DFT results

## InGaAsSb in #123, under 1 GPa
LDA results
cell volume per atom: 22.1 A^3/atom

## LaBi2O4I in #123
PBEsol results
cell volume per atom: 19.0 A^3/atom
lab value: volume = 19.32 Å³/atom (diffraction)

## Cd2InVAs4 in #82, biaxial ε∥ = +1.5%, (001) plane
HSE03 results
cell volume per atom: 26.7 A^3/atom

## Ti6Al3C2N in #182, biaxial ε∥ = +0.75%, (0001) plane
PET-OMat-S (machine-learned potential) results
cell volume per atom: 13.9 A^3/atom